Computed values

Fe7Co intermetallic (space group No. 10), -2% uniaxial strain along [010] by MEAM (force field) → volume 12 Å^3/atom
V2O3 (space group R-3m) by DFT-PBE → heat of formation -2.0 eV/atom; vs experiment: V2O3 (R-3c): formation enthalpy = -1219.4 kJ/mol (298 K)
scandium indium aluminum nitride (Sc2InAl2N5) (space group No. 71), -3% uniaxial strain along [100] by DFT (r2SCAN) → volume 10 Å^3/atom
gadolinium mercury germanide (Gd3Hg6Ge5) (space group No. 59) by PBE+U → calculated gap between occupied and unoccupied bands at the sampled k-points (may overestimate the band gap, reported as 0 below 0.1 eV) 0.00 eV
MoRu11 (space group R32) by r²SCAN+rVV10 → average DOS within approximately ±0.4 eV of the Fermi level 0.859 states/eV per atom
NiPdSn8 intermetallic (space group No. 21) by SevenNet-l3i5 (machine-learned potential) → lowest zone-center optical phonon frequency (negative if imaginary) 34.99 cm^-1
rock salt tin monotelluride (space group No. 225), +1.5% biaxial strain in the (001) plane by DFT (r2SCAN) → strain energy 5.496 meV atom⁻¹, half-trace of the in-plane stress tensor (compression negative) 1.760 GPa
SiSn (space group No. 8), +1.5% biaxial strain in the (001) plane by DFT-PBEsol (remark: doubtful: the average over energy may be far from the value at the Fermi level itself, and can even change the other way) → average DOS within approximately ±0.2 eV of the Fermi level 0.077 states/eV per atom
MnPS3 (manganese phosphorus trisulfide) (space group No. 12), -3% uniaxial strain along [100] by rev-vdW-DF2 → longest P–neighbour distance in the first coordination sphere 2.214 Å, mean lateral strain ε_lat 0.656 %
magnesium nickel oxide (MgNi3O4) (space group No. 166) by DFT-PBEsol → a 5.854 Å, lattice parameter c 7.145 Å, ρ_calc 6.211 g cm⁻³, mean nearest-neighbor separation 2.067 Å, shortest bond length from Ni to its first coordination sphere 2.067 Å, longest Ni–neighbour distance in the first coordination sphere 2.067 Å
Ga2TeSe, 2D sheet, -0.5% biaxial strain in its plane by DFT (r2SCAN) (remark: doubtful) → E_vac − E_VBM 5.7 eV
magnesium cadmium zinc oxide (MgCdZn4O6) (space group No. 8) by HSE06@PBE → calculated energy band gap 2.3 eV
half-Heusler LuPtBi (space group F-43m) by LAK (remark: without LO-TO splitting) → top zone-centre optical mode 131 cm^-1
SnPTe3 (space group No. 14) by DFT-PBE → calculated direct band gap 0.598 eV
fluorite-type cobalt disilicide, at 3 GPa by PET-OMat-S (machine-learned potential) → lowest zone-center optical phonon frequency (negative if imaginary) 327.0 cm^-1
CuI (cuprous iodide) (space group No. 156), -1% biaxial strain in the (0001) plane by PBE+D3(BJ) → volume 25 Å^3/atom; vs experiment: unstrained CuI (F-43m): volume = 29.08 Å³/atom (diffraction)
Al4GaP4Sb (space group No. 8), -3% biaxial strain in the (001) plane by GFN1-xTB (tight binding) → volume 22 Å^3/atom
In2Te3 (diindium tritelluride) (space group No. 44), +1% uniaxial strain along [001] by DFT-PBE → volume 38 Å^3/atom; vs experiment: unstrained In2Te3 (F-43m): volume = 35.18 Å³/atom (diffraction)
ZrWGa6 intermetallic (space group No. 12), +1% biaxial strain in the (010) plane by MACE-MPA-0 (machine-learned potential) → volume 16 Å^3/atom
tungsten molybdenum selenide (WMoSe4), 2D sheet by DFT-PBEsol → conduction band minimum below the vacuum level 3.8 eV
Pb3SSeTe (space group Imm2) by DFT-PBE → volume 42 Å^3/atom
RhPt2 intermetallic (space group No. 71) by PET-OMat-S (machine-learned potential) → volume 15 Å^3/atom
LaLuAl2O6 (space group P4/mmm) by SevenNet-l3i5 (machine-learned potential) → single-crystal elastic constant C44 127.7 GPa, Poisson's ratio from the Hill-averaged bulk and shear moduli 0.265, polycrystalline longitudinal sound velocity 6.899 km s⁻¹, polycrystalline transverse sound velocity 3.903 km s⁻¹, Debye temperature Θ_D from the average sound velocity 589.8 K
ReSTe (space group No. 156) by PBE+D3(BJ) → ρ_calc 9.520 g cm⁻³, mean nearest-neighbor separation 2.527 Å, a 3.278 Å, lattice parameter c 25.94 Å, average nearest-neighbor distance at the 6-coordinate Re site 2.562 Å